Calculated properties

DFT-LDA gives CaNiO (P42/mmc, No. 131) a bulk modulus B_0 of 117 GPa. r2SCAN meta-GGA predicts that Au2Co2O6Te (C2/m, No. 12) (+4.5% (010) biaxial strain, out-of-plane dimension fixed) has a net magnetization of 0.55 Bohr magnetons per atom. DFT (PBEsol) gives AsCuNa2O4 (P1, No. 1) (using the Ag2CuAsO4 cell parameters) a theoretical E_g^dir of 0.605 eV. WC predicts that YRu (P63/mmc) has a formation energy of -0.21 eV/atom. rVV10 gives scandium oxyiodide (C2/m, No. 12) a cell volume per atom of 22.7 Å³/atom. DFT (PBEsol) gives As3KMg4 (R-3m, No. 166) a cell volume per atom of 24.9 Å³/atom. HSE06+D3 predicts that tetragonal CHN (I4mm) (at 1 GPa) (remark: doubtful: two programs disagree under rVV10) has an electron band mass of 0.93 m₀. HSE06 hybrid DFT gives PbSeSnTe (P63mc, No. 186) a theoretical band-gap energy of 0.86 eV. HSE06 hybrid DFT gives FePt3Mg2 (P4/mmm) an electronic DOS in a window of about ±0.2 eV centered on the Fermi energy of 0.388 states/eV per atom, a spin polarization around the Fermi energy of -35.82 % and a maximum spin magnetic moment on a single atom of 3.701 Bohr magnetons. r2SCAN meta-GGA predicts that Ge6Se5Te (C2/m, No. 12) (external pressure of 4 GPa) has a cell volume per atom of 21.6 Å³/atom. rev-vdW-DF2 gives HfSn2PtS8 (P3m1) (+2.4% biaxial strain in the (0001) plane) a median ħω of optical transitions of 3.741 eV, a strain energy of 12.08 meV atom⁻¹ and a ⟨σ_∥⟩ (tension positive) of 3.653 GPa. r2SCAN+D3(BJ) predicts that C10H9NO2 (P21, No. 4) (external pressure of 2 GPa) has a cell volume per atom of 8.4 Å³/atom. In experiments on C10H9NO2 (P21) at ambient pressure, the volume is 9.85 Å³/atom (294 K, diffraction). DFT (PBEsol) predicts that La3Pt4Sc (P4/mmm, No. 123) (using the Ca3ScPt4 cell parameters) has an arithmetic mean of the Voigt and Reuss shear moduli of 27.80 GPa, a Hill Young's modulus E_H of 78.92 GPa, an elastic modulus C11 of 176.0 GPa, an elastic modulus C12 of 143.9 GPa, an elastic modulus C13 of 159.5 GPa and an elastic modulus C33 of 228.7 GPa. r2SCAN meta-GGA gives Ta12RhAuSb2 (Pmm2) an a of 5.226 Å, a length of lattice vector b of 5.228 Å, a length of lattice vector c of 10.45 Å, a density of 15.79 g/cm^3, a mean nearest-neighbor separation of 2.663 Å and a shortest Ta–X distance (X in the first shell) of 2.500 Å. DFT (PBEsol) gives BCIr2 (P-6m2, No. 187) a density of 15.91 g/cm^3, a mean nearest-neighbor separation of 2.160 Å, an a of 3.038 Å, a length of lattice vector c of 21.27 Å and an average of the 6 shortest interatomic distances from the Ir site of 2.202 Å. vdW-DF3-opt2 gives NbNiSi3 (Cmmm, No. 65) (uniaxial [001] strain of +1.6%, laterally clamped) an electronic DOS in a window of about ±0.2 eV centered on the Fermi energy of 0.505 states/eV per atom. DFT (PBEsol) gives AsCs2Mg4Rb2Sb3 (I4mm, No. 107) an elastic modulus C13 of 12.07 GPa, an elastic modulus C33 of 25.89 GPa, an elastic modulus C44 of 8.52 GPa, a ν_H of 0.238, a longitudinal sound velocity v_l (polycrystalline) of 3.047 km s⁻¹ and a v_t (polycrystal) of 1.788 km s⁻¹. DFT (PBEsol) gives Bi3RuMn2O9 (C2/m) a net magnetization of 0.58 Bohr magnetons per atom. SevenNet-l3i5 (machine-learned potential) predicts that La6O12Ta (R-3, No. 148) (remark: without LO-TO splitting) has a highest Γ-point phonon frequency of 673 cm-1. HSE06 hybrid DFT gives CdPb2SnTe4 (R3m, No. 160) (R3m-ordered, unlike-pair fraction 10%) (remark: doubtful: it includes the strain energy of another functional's geometry) an energy relative to the R-3m ordering of 6.920 meV atom⁻¹. r2SCAN meta-GGA predicts that BiCd2InO6 (R3, No. 146) has an electron band mass of 0.14 m₀. PBEsol+DMFT gives Co3CuNi4 (P4/mmm, No. 123) a largest persistent d-electron local moment in the paramagnet of 1.049 Bohr magnetons, a max. d-shell μ_inst of 1.673 Bohr magnetons and a ratio of the quasiparticle effective mass to the band mass of 2.440. r2SCAN meta-GGA predicts that Na3CrH6 (C2/m) (-1.5% biaxial strain in the (001) plane) has a net magnetization of 0.30 Bohr magnetons per atom. HSE06+D3(BJ) gives C24H20ClNO2S2 (P-1, No. 2) a theoretical band-gap energy of 1.31 eV.